First-principles data

crystal; space group; system; method; remark; theoretical Eg [eV]; measured
tetragonal Zr2In3; P4/m; -; HSE06; -; 0.0; -
BaRu2O8; C2/m; (110) surface, 9.4 Å film; HSE06; -; 1.2; -
orthorhombic LuPtAl; Pnma; (010) slab, 8.7 Å film; HSE06; -; 0.0; -
Mg2Hg2TeSe3; Pm; -; PBEsol; -; 0.4; -
CdCl2; R-3m; sheet, 1 layer; r2SCAN+D3(BJ); -; 4.7; bulk CdCl2 (R-3m): band gap 6.4 eV (single crystal, near-normal-incidence reflectance)
tetragonal Au8Al; I4/mmm; (101) slab, 10.8 Å film; HSEsol; -; 0.0; -
cubic Rb2ReI6; Fm-3m; (111) slab, 19.4 Å film; r2SCAN; not the ground state; 1.5; -
monoclinic Ba4SbBr5; C2/m; (110) slab, 14.2 Å film; r2SCAN; -; 1.7; -